Sc2GaAl2N5 (Imm2), neutral Ga vacancy, 50-atom cell, from the pure elements / DFT-LDA (remark: doubtful: it includes the strain energy of another functional's geometry) / formation energy E_f: 7.57 eV
Fe2Rh2Pt5 (Fmmm) / PBEsol+DMFT / largest long-lived d-shell local moment in the paramagnetic state: 2.801 μ_B / largest unscreened (instantaneous) d-shell local moment: 2.978 μ_B
Mg₃VO₄ (Pm3̄m, no. 221), neutral antisite vanadium on the Mg sublattice, 32-atom cell, μi = μi(pure element) / r2SCAN meta-GGA / formation energy E_f: 1.65 eV
CrAuF6 (R-3), neutral F interstitial, 32-atom cell, from the pure elements / DFT (PBEsol) (remark: doubtful) / formation energy E_f: -0.22 eV
CoAg₃Al₄ (C222, no. 21) / WC / density of states N(E) averaged over approximately EF ± 0.4 eV: 0.383 states/eV per atom
rock-salt TaC, point defect Cu_{Ta}, substituted fraction x = 1/16 / vdW-DF2 (remark: doubtful: it includes the strain energy of another functional's geometry) / energy of substitution: 3.75 eV
ordered PbS₀.₆Te₀.₄ (R3̄m, no. 166), (010) facet, 8.7 Å thick film / rSCAN (remark: doubtful: it includes the strain energy of another functional's geometry) / surface energy γ: 0.26 J/m^2
BaMnFeP2 (I-4m2), (100) surface, 7.6 Å film / r2SCAN meta-GGA / surface energy γ: 0.92 J/m^2
TaNb₂C₂ (R3̄m, no. 166) / r²SCAN+SOC / density of states N(E) averaged over approximately EF ± 0.4 eV: 0.377 states/eV per atom
VMn₅Ga₄ (P4/mmm, no. 123), (110) facet, 4.0 Å thick film / PBEsol+DMFT / largest long-lived d-shell local moment in the paramagnetic state: 3.510 μ_B / largest unscreened (instantaneous) d-shell local moment: 3.655 μ_B
Ca₅Pd₂Ge (Fmmm, no. 69), neutral point defect Ca_{Pd} (site 2 of 2), periodic cell with 32 atoms / r2SCAN meta-GGA / density of states N(E) averaged over approximately EF ± 0.4 eV: 0.555 states/eV per atom
Ba₂AlTe₄ (P2₁/m, no. 11), point defect Br_{Te} (site 1 of 3), substituted fraction x = 1/16 / HSE06 hybrid DFT (remark: doubtful) / energy of substitution: -0.68 eV
Zr3PtPd2Zn3 (P-62m), (10-10) surface, 12.3 Å film / r2SCAN meta-GGA / vacuum work function: 3.92 eV
CaC4O4 (I41/amd), (110) surface, 4.9 Å film / HSE06 hybrid DFT / calculated lowest direct bandgap: 5.256 eV
Rh₄Pt₅, (110)-cut slab, film thickness ~12 Å, {100}-oriented with respect to the parent cubic axes, Ir in place of the outermost Pt / DFT (PBEsol) / vacuum work function: 5.56 eV
Fe7Co5Ni2 (P4/mmm) / r²SCAN+rVV10 / ΔEf: -0.15 eV atom⁻¹
Al₇NAs₆ (R3, no. 146), point defect Mg_{Al} (site 1 of 3), substituted fraction x = 1/21 / AK13 / maximum site-projected spin moment: 0.069 μ_B
Ca₂MnV₂O₈ (C2/m, no. 12) / PET-OMat-S (machine-learned potential) / transverse sound velocity vt of the polycrystalline aggregate: 3.626 km/s / Debye temperature derived from elastic moduli: 523.6 K
V2Sn2S3Se5 (Cm), sheet, 2 layers / HSE12s (remark: doubtful: this k-mesh is coarse for a metal) / vacuum work function: 6.31 eV
InFe₂Co₉N₃ (P3̄m1, no. 164) / DFT (PBEsol) / magnetic moment: 1.13 μ_B/atom
Be₂Zn₅S₄Se₃ (R3m, no. 160), neutral point defect Vac_{Zn} (site 4 of 5), 56-atom cell, μi = μi(pure element) / r2SCAN meta-GGA (remark: doubtful) / formation energy E_f: 3.36 eV
Y3ScGe8 (C222) / vdW-DF2 / density of states N(E) averaged over approximately EF ± 0.4 eV: 0.393 states/eV per atom
BaAl₂Ge₂ (I4/mmm, no. 139) / DFT (PBEsol) / a: 4.248 Å / lattice parameter c: 12.60 Å / density: 4.914 g cm⁻³ / mean NN distance: 2.771 Å / smallest interatomic separation: 2.608 Å [lab value: a = 4.185, c = 13.453 Å (diffraction)]
Nb₆CuAs₂ (P6̄2m, no. 189) / DFT (PBEsol) / ΔEf: -0.30 eV atom⁻¹
MgCd₃SeTe₃ (Amm2, no. 38), neutral point defect Vac_{Te} (next to 3 Cd and 1 Mg), 32-atom cell, μi = μi(pure element) / PBEsol+D3(BJ) (remark: doubtful: it includes the strain energy of another functional's geometry) / formation energy E_f: 3.10 eV
HfZrO (P3m1, no. 156), (112̄0) facet, 4.8 Å thick film / DFT (PBEsol) / density of states N(E) averaged over approximately EF ± 0.2 eV: 0.729 states/eV per atom
Hf₅ScRu₄Ga₂ (I4/mmm, no. 139) / PET-OMAD-S (machine-learned potential) / transverse sound velocity vt of the polycrystalline aggregate: 2.374 km/s / Debye temperature derived from elastic moduli: 307.9 K
Zr5Mo (P4/mmm), (101) surface, 9.5 Å film / DFT (PBEsol) / density of states N(E) averaged over approximately EF ± 0.2 eV: 1.480 states/eV per atom
TiNi5Cu2 (I4/mmm) / DFT (PBEsol) / C33: 255.1 GPa / C44: 130.2 GPa / Poisson's ratio from the Hill-averaged bulk and shear moduli: 0.318 / longitudinal acoustic velocity (polycrystalline average): 6.029 km/s / transverse sound velocity vt of the polycrystalline aggregate: 3.118 km/s / Debye temperature derived from elastic moduli: 466.6 K
SrSc₂In₃ (P4/mmm, no. 123), (101) facet, 13.8 Å thick film / HSE06 hybrid DFT (remark: doubtful: it includes the strain energy of another functional's geometry) / surface energy γ: 0.93 J/m^2
Zr4NbC4 (I4/m), Ti substituting for Zr, 1 in 16 / N12 (remark: doubtful: it includes the strain energy of another functional's geometry) / energy of substitution: 0.36 eV
B8 MgTe, (112̄0) facet, 10.5 Å thick film / HSE06 hybrid DFT / calculated band gap: 1.83 eV [lab value: bulk MgTe (phase not stated): band gap = 3.49 eV]